GeBr₄ in I4̄2m, #121, under 6 GPa pressure by DFT (LDA) → volume 24.3 Å³ per atom [experiment: GeBr4 (P21/c) at ambient pressure: volume 34.68 Å³/atom (93 K, diffraction)]
PtPd₂Au in P4/mmm, #123, biaxially strained by +3% in the (001) plane by r²SCAN+SOC → volume 15.8 Å³ per atom